Simulation summary

Ge7Si3 (R3m), -1% uniaxial strain along [11-20] by PBE -> calculated min. direct gap 0.368 eV
titanium orthosilicate (Cmmm, No. 65), uniaxial [100] strain of -2.25%, laterally clamped by GW (G0W0@PBE) -> calculated min. direct gap 2.751 eV
SrPbTi2O6 (P4/mmm, No. 123), ε_biax = +0.5% in the (001) plane by vdW-DF -> calculated min. direct gap 2.040 eV
γ-copper monoiodide (F-43m, No. 216) by rSCAN -> calculated min. direct gap 1.718 eV; vs measured: band gap 3.1 eV (approximate value)
NbNO (C2/m, No. 12) by PBE0@PBE -> calculated min. direct gap 3.875 eV; vs measured: NbNO (P21/c): band gap 2.1 eV (film)
scandium(III) nitride (P63mc, No. 186), in the InN lattice by rSCAN -> calculated min. direct gap 3.234 eV; vs measured: unstrained ScN (rock-salt, Fm-3m): smallest direct gap 2.1 eV
SnSiO4 (Pmn21, No. 31) by HSE06@PBE -> calculated min. direct gap 3.968 eV
1T-HfSe2 (P-3m1), +1.5% biaxial strain in the (0001) plane by PBE+D3(BJ) -> calculated min. direct gap 1.255 eV; vs measured: unstrained HfSe2 (1T, P-3m1): smallest direct gap 2.02 eV (reflectivity)
KNbO3 (Amm2), +2% biaxial strain in the (100) plane, other dimensions held by revPBE -> calculated min. direct gap 3.129 eV
ScCu2GaO4 (P-3m1, No. 164), at 6 gigapascals by PBE -> calculated min. direct gap 1.542 eV
Ga4Te3Se (P3m1, No. 156) by PBE+D3 -> calculated min. direct gap 0.317 eV
W2Mo2SeTe7 (P3m1, No. 156) by optB88-vdW -> calculated min. direct gap 0.470 eV